## CuAlTe2 in Pm, #6, pressure: 0.5 GPa
r2SCAN+D3(BJ) results
relative volume change: -2.121 %

## W3Co in Pm-3n, #223, using the V3Co cell parameters
PBEsol+DMFT results
maximum long-time d-shell magnetic moment in the paramagnetic phase: 0.283 μ_B
highest instantaneous on-site magnetic moment of the d electrons: 1.461 μ_B
quasiparticle mass renormalization: 1.202

## Ta2Pd5RuSi4 in I4/mmm, #139
DFT (PBEsol) results
volume: 14.1 Å³/atom

## SrPtSi3 in I4mm, #107
DFT (PBEsol) results
frequency of the lowest Γ-point optical mode (negative values denote imaginary frequencies): 121.2 cm^-1
basal-plane resistivity due to electron-phonon scattering at 300 K: 18.67 uOhm cm
phonon-limited resistivity along the c axis at 300 K: 27.99 uOhm cm
electron-phonon coupling constant λ: 0.447
300 K electron mean free path: 8.371 nm

## Hf2Sn in Fmmm
HSE06 hybrid DFT results
calculated band-gap energy: 0.00 eV

## AuAl3P4 in P3m1, #156
rSCAN results
remark: doubtful: it includes the strain energy of another functional's geometry
ΔHf: -0.45 eV atom⁻¹

## SnSe2 in I4/mcm
optB88-vdW results
calculated band-gap energy: 0.00 eV
experiment: SnSe2 (phase not stated): band gap 1.0 eV (single crystal, indirect)

## chalcopyrite AgGaSe2
MS-PBEl results
volume: 25.3 Å³/atom
experiment: volume 24.26 Å³/atom (diffraction)